Simulation summary

Compound, System, Method, Cell volume per atom [Å^3/atom], experiment
Heusler MnNi2Sn, uniaxial [110] strain of -2%, DFT-PBEsol, 13.2, unstrained MnNi2Sn (Fm-3m): volume 13.85 Å³/atom (diffraction)